compound	symmetry	functional	mean atomic volume [Å³/atom]	lab value
Tl4YAc3S8	R-3m, rhombohedral	r²SCAN+rVV10	29.6	-
C13H17NO	P21	r²SCAN+rVV10	8.3	-
Ca4In5	P6_3/mmc, hexagonal	r²SCAN	30.0	-
Ta5Zn	P4/mmm, tetragonal	r²SCAN	17.3	-
PdAgAu	I4mm, tetragonal	r²SCAN	16.5	-
Ba2ThPuO6	C2/m, monoclinic	r²SCAN+U	17.6	-
Y2RhIrGa	Imm2	r²SCAN	20.0	-
Zr4Ni3Pt	Pmm2, orthorhombic	r²SCAN	17.3	-
Cs3Sc2NpS6	C2/m, monoclinic	r²SCAN+rVV10	27.1	-
C6H10S2	P2_1/c, monoclinic	r²SCAN+rVV10	10.4	-
Ca4BiSbS	Cmcm, orthorhombic	r²SCAN+rVV10	31.0	-
KPuSn2Cl8	P-1, triclinic	r²SCAN+U	32.1	-
RbK2AgO2	Pnnm, orthorhombic	r²SCAN	23.3	-
PdAu5Sn8	I-4, tetragonal	r²SCAN	23.0	-
α-BeI2	Ibam, orthorhombic	r²SCAN+rVV10	34.0	volume 34.29 Å³/atom (diffraction)
Rb2Cd(CO3)2	R-3m, rhombohedral	r²SCAN	14.3	-